{"formula": "SnGe7", "sg": "P3m1", "case": "-1.5% biaxial strain in the (0001) plane", "xc": "PBEsol", "(0001) out-of-plane strain [%]": 0.668}
{"formula": "M'-YTaO4", "sg": "P2/c", "case": "at 15 GPa", "xc": "PBE", "longest Ta–neighbour distance in the first coordination sphere [Å]": 2.217, "relative change in volume ΔV/V0 [%]": -8.659}
{"formula": "MoSiC2", "sg": "P3m1", "xc": "PBE", "volume [Å3/atom]": 12}
{"formula": "L12 NbRh3", "xc": "SCAN", "DOS near EF (about ±0.2 eV) [states/eV per atom]": 0.502, "average electron speed at the Fermi level [10⁵ m/s]": 5.542}
{"formula": "Li3LaBi2", "sg": "P-3m1", "case": "under biaxial strain of -2% in the (0001) plane", "xc": "r2SCAN0", "theoretical min. direct gap [eV]": 1.840}
{"formula": "Ba2ZrPbO6", "sg": "P4/mmm", "xc": "r2SCAN", "elastic stiffness coefficient c33 [GPa]": 291.2, "elastic stiffness coefficient c44 [GPa]": 76.17, "polycrystalline Poisson's ratio ν (Hill average)": 0.253, "polycrystalline longitudinal sound velocity [km s⁻¹]": 6.056, "transverse sound velocity vt of the polycrystalline aggregate [km s⁻¹]": 3.481, "Debye temperature derived from elastic moduli [K]": 462.8}
{"formula": "RuCoNi2Si8", "sg": "P2/m", "case": "-3% biaxial strain in the (001) plane", "xc": "PBE", "length of lattice vector a [Å]": 6.907, "b-axis lattice constant [Å]": 3.713, "c [Å]": 6.564, "theoretical density [g cm⁻³]": 5.242, "average nearest-neighbor distance [Å]": 2.317, "shortest Si nearest-neighbour distance [Å]": 2.285}
{"formula": "CaZn2P2", "sg": "P-3m1", "case": "+1.5% biaxial strain in the (10-10) plane", "xc": "PBEsol", "volume [Å3/atom]": 19, "experiment": "unstrained CaZn2P2 (P-3m1): volume 19.31 Å³/atom (diffraction)"}
{"formula": "Hf3ZrCN3", "sg": "Pmm2", "case": "under biaxial strain of -1% in the (001) plane", "xc": "PET-MAD-S 1.6 (machine-learned potential)", "volume [Å3/atom]": 12}
{"formula": "NbRu2Ag", "sg": "Fm-3m", "xc": "PET-MAD-S 1.6 (machine-learned potential)", "formation energy [eV atom⁻¹]": 0.1}
{"formula": "InGa2As3", "sg": "Imm2", "case": "under biaxial strain of -0.5% in the (010) plane", "xc": "MACE-MPA-0 (machine-learned potential)", "volume [Å3/atom]": 26}
{"formula": "Sn2HfTiO6", "sg": "I4mm", "xc": "PBEsol", "formation energy [eV atom⁻¹]": -2.5}
{"formula": "Pb4SnSe5", "sg": "I4/mmm", "case": "+1.6% [001] uniaxial strain", "xc": "PET-OMAD-S (machine-learned potential)", "ΔE vs. the undeformed cell [meV atom⁻¹]": 2.533, "uniaxial tensile stress (negative in compression) [GPa]": 1.763}
{"formula": "Cs2RbI3", "sg": "I4/mmm", "xc": "GW (G₀W₀@PBE)", "theoretical min. direct gap [eV]": 6.066}
{"formula": "WSSe", "case": "freestanding sheet, biaxially strained in plane by +2%", "xc": "PBE+SOC", "theoretical min. direct gap [eV]": 1.191}
{"formula": "InGaAlN3", "sg": "Imm2", "xc": "GW (G₀W₀@PBE)", "theoretical min. direct gap [eV]": 1.920}